First-principles data

* 3R-GaSe: HSE06+D3 calculated direct gap Eg,dir 1.897 eV; vs experimental value: band gap 2.0 eV
* Cs₃ClI₂ (space group P-3m1, No. 164): AM05 calculated direct gap Eg,dir 4.007 eV
* AlB₂PAs₂ (space group Imm2, No. 44), +1% uniaxial strain along [010]: HSE calculated direct gap Eg,dir 2.039 eV
* SnSe2O6 (space group P21/c), +2.4% biaxial strain in the (100) plane: r²SCANh calculated direct gap Eg,dir 5.043 eV
* α-Ga2O3 (space group R-3c), +4.5% uniaxial strain along [1-100], other dimensions held: HSE calculated direct gap Eg,dir 4.198 eV; vs experimental value: unstrained Ga2O3 (α (corundum), R-3c): smallest direct gap 5.3 eV
* Pb₂Cd₂S₃Se (space group R-3m, No. 166), +2.4% shear strain between [1-100] and [0001]: LAK calculated direct gap Eg,dir 1.643 eV
* Ca₃PtO₄ (space group I4/mmm, No. 139): GGA-PBEsol calculated direct gap Eg,dir 2.508 eV
* GaBP₂ (space group P3m1, No. 156), +1% uniaxial strain along [1-100]: HSE calculated direct gap Eg,dir 1.731 eV
* ZnSe, +1.5% uniaxial strain along [111]: DSH calculated direct gap Eg,dir 2.744 eV; vs experimental value: unstrained ZnSe (zincblende, F-43m): band gap 2.7 eV (298 K)
* zinc-blende SiGe, -0.5% uniaxial strain along [110]: rSCAN calculated direct gap Eg,dir 2.060 eV
* ScGaAl₂N₄ (space group Pmm2, No. 25), +1.5% biaxial strain in the (001) plane: HSE calculated direct gap Eg,dir 3.861 eV
* Au2CaSnSe2Te2 (space group C2): HSE (remark: doubtful: the cells may differ in a second way, such as a distortion that only some of them made, so their differences needn't come from the stated change) calculated direct gap Eg,dir 2.292 eV
* GaAl₅P₅As (space group Cm, No. 8), +1% biaxial strain in the (001) plane: HSE calculated direct gap Eg,dir 2.566 eV
* InGa₅P₅Sb (space group P3m1, No. 156), +2.4% biaxial strain in the (0001) plane, other dimensions held: HSE calculated direct gap Eg,dir 0.375 eV, elastic strain energy 14.34 meV per atom, mean in-plane normal stress in the tension-positive convention 4.019 GPa
* In₆GaAs₃Sb₄ (space group Cm, No. 8), at 4 GPa: HSE calculated direct gap Eg,dir 0.478 eV
* TiNH (space group F-43m): B1WC calculated direct gap Eg,dir 1.377 eV